crystal; space group; theory; result; experiment
rock salt zinc(II) oxide; -; GGA-PBE; "density 6.658 g/cm³; mean nearest-neighbor separation 2.165 Å; mean bond length at the Zn site for 6-fold coordination 2.165 Å"; density 6.91 g/cm³ (rock salt)
Pt2Au; C2/c, no. 15; r²SCAN; "density 20.33 g/cm³; mean nearest-neighbor separation 2.798 Å; length of lattice vector a 4.907 Å; b-axis length 8.515 Å; c 4.849 Å; β angle of the conventional unit cell 108.8 deg"; -
ilmenite-type lithium metatantalate; -; GGA-PBEsol; "density 7.055 g/cm³; mean nearest-neighbor separation 1.958 Å; length of lattice vector a 5.205 Å; c 14.20 Å; mean bond length at the Ta site for 6-fold coordination 1.999 Å"; LiTaO3 (3m, R3c): density 7.45 g/cm³ (single crystal)
zinc blende SnSi; -; GGA-PBE; "density 4.361 g/cm³; mean nearest-neighbor separation 2.628 Å; mean bond length at the Si site for 4-fold coordination 2.628 Å; mean bond length at the Sn site for 4-fold coordination 2.628 Å"; -
MnP-type PtGe; Pnma; GGA-PBE; "density 13.20 g/cm³; mean nearest-neighbor separation 2.512 Å; length of lattice vector a 5.830 Å; b-axis length 3.735 Å; c 6.189 Å; mean bond length at the Ge site for 8-fold coordination 2.727 Å"; a = 5.719, b = 3.697, c = 6.084 Å (diffraction, on the paper's own axes)
InGa3N4; P-43m, no. 215; GGA-PBE; "density 6.183 g/cm³; mean nearest-neighbor separation 2.007 Å; length of lattice vector a 4.673 Å; mean bond length at the In site for 4-fold coordination 2.138 Å; mean bond length at the Ga site for 4-fold coordination 1.988 Å"; -
KNa4CuSb2; R-3m, no. 166; GGA-PBEsol; "density 3.259 g/cm³; mean nearest-neighbor separation 2.945 Å; length of lattice vector a 5.339 Å; c 27.13 Å; mean bond length at the K site for 7-fold coordination 3.500 Å; mean bond length at the Na site for 7-fold coordination 3.349 Å"; -
Na4SeSO8; F222, no. 22; r²SCAN; "density 2.984 g/cm³; mean nearest-neighbor separation 1.783 Å; length of lattice vector a 5.987 Å; b-axis length 9.914 Å; c 12.41 Å; mean bond length at the Se site for 4-fold coordination 1.645 Å"; -
In5AlN4AsP; Cm, no. 8; GGA-PBE; "density 5.774 g/cm³; mean nearest-neighbor separation 2.180 Å; length of lattice vector a 13.96 Å; b-axis length 3.651 Å; c 8.957 Å; β angle of the conventional unit cell 106.0 deg"; -
HfMoZrTiO8; P2, no. 3; GGA-PBEsol; "density 5.777 g/cm³; mean nearest-neighbor separation 1.986 Å; length of lattice vector a 5.556 Å; b-axis length 5.560 Å; c 5.752 Å; β angle of the conventional unit cell 118.8 deg"; -
Co3NiHfZrSi4; P2, no. 3; GGA-PBEsol; "density 7.816 g/cm³; mean nearest-neighbor separation 2.345 Å; length of lattice vector a 5.232 Å; b-axis length 5.233 Å; c 5.459 Å; β angle of the conventional unit cell 118.6 deg"; -
SnGeSi6O16; Fmmm, no. 69; GGA-PBE; "density 4.848 g/cm³; mean nearest-neighbor separation 1.803 Å; length of lattice vector a 5.581 Å; b-axis length 12.23 Å; c 12.36 Å; mean bond length at the Ge site for 6-fold coordination 1.869 Å"; -